compound & space group & system & functional & result & measured \\
\hline
KFeSe2 & C2/c & - & DFT-PBEsol & max. atomic spin moment m$_{s}$ 2.691 Bohr magnetons & ordered moment = 3 μB (powder, for Fe, neutron diffraction) \\
(110)-oriented TiNiGe$_{2}$ surface & Pmn2$_{1}$ & d$_{slab}$ = 9.8 Å & PET-OMat-S (machine-learned potential) & surface energy 0.68 J/m^2 & - \\
In3GaSe2S2 & R3m & neutral In vacancy (next to 1 Ga and 3 S), 32-atom cell & PBE+D3(BJ) & average displacement of first-nearest-neighbor atoms away from the defect site 0.088 Å; maximum displacement of a host atom from its unrelaxed position 1.183 Å & - \\
SrZn2P2 & P-3m1 & Au substituting for Zn, 1 in 12 & DFT (r2SCAN) & length of lattice vector a 4.083 Å; cell length c 7.142 Å; average distance from the impurity site to the 4 nearest atoms 2.576 Å; relative change in volume per atom 0.552 % & - \\